compound  symmetry  observed  method  remark  formation energy [eV atom⁻¹]
ordered YSb0.75As0.25  Pm-3m, cubic  -  r2SCAN  -  -1.48
ordered CuFeTe1.5S0.5  C2, monoclinic  -  PBEsol  not the ground state  0.01
BeMg3SeTe3  P3m1  -  r2SCAN  -  -0.95
ordered CsNa0.5Li0.5Se  P-4m2, tetragonal  -  PET-MAD-S 1.6 (machine-learned potential)  -  -1.34
Pb6HgSe7  I4/mmm, tetragonal  -  optB88-vdW  -  -0.54
ordered Ba0.5Ca0.5AuAg  P-3m1, trigonal  -  PBEsol  -  -0.50
TiZn2Sn  P4/mmm, tetragonal  -  PBEsol  -  -0.25
δ-AuSn  -  formation enthalpy -30.5 kJ/mol (at 273 K, by metal solution calorimetry)  vdW-DF2  -  -0.06
CsK2F3  P-3m1, trigonal  -  r2SCAN  -  -2.89
Mg6Bi2N  Fm-3m, cubic  -  rev-vdW-DF2  -  -0.35
Ta2Ru3In  P4/mmm, tetragonal  -  TM  -  -0.36
RbCd2BO3BrCl  R3, rhombohedral  -  PBEsol  -  -1.67
CrSn4  Im-3m, cubic  -  GAM  -  0.23
VHfTaC3  Imm2, orthorhombic  -  MS-B86bl  -  -0.63
CrC2  P6/mmm, hexagonal  -  r2SCAN  not the ground state  0.89
LaGd2In3  P4/mmm  -  r2SCAN  -  -0.61
CsScSSe  R3m, rhombohedral  -  r2SCAN  -  -1.89
VB3  R-3m  -  LDA  -  -0.41
TaMn4Rh  F-43m  -  r²SCAN+rVV10  -  0.08
SrAuZn3  I4mm, tetragonal  -  PBEsol  -  -0.36
ordered SrZn1.5Cd0.5O3  C2, monoclinic  -  PBEsol  -  -1.80
LaScAl2  P4/mmm, tetragonal  -  LDA  doubtful: it includes the strain energy of another functional's geometry  -0.40
Rb2TlKH4  Cmmm, orthorhombic  -  PET-OMAD-S (machine-learned potential)  -  -0.03
ordered TaMo0.5W1.5  Cmmm, orthorhombic  -  r2SCAN  -  -0.06
ordered Mg0.2Cd0.8S  I-4, tetragonal  -  PBEsol+D3(BJ)  doubtful: it includes the strain energy of another functional's geometry  -0.81
Zr2AlC  R-3m, rhombohedral  -  r2SCAN  -  -0.76
HfSi  F-43m  HfSi (Pnma): formation enthalpy -142 kJ/mol, or -0.737 eV/atom (298 K)  LDA  doubtful: it includes the strain energy of another functional's geometry  0.65
ZrTaC  R3m  -  LDA  -  -0.57
ordered In0.5Al1.5NAs  P3m1, trigonal  -  PET-MAD-S 1.6 (machine-learned potential)  -  -0.53
NbSi2C3  P3m1, trigonal  -  PET-OMat-S (machine-learned potential)  -  0.02
HfSeH2  R-3m, rhombohedral  -  SCAN+rVV10  -  -0.83
V2MoSi2  P4/mbm  -  optB86b-vdW  -  -0.41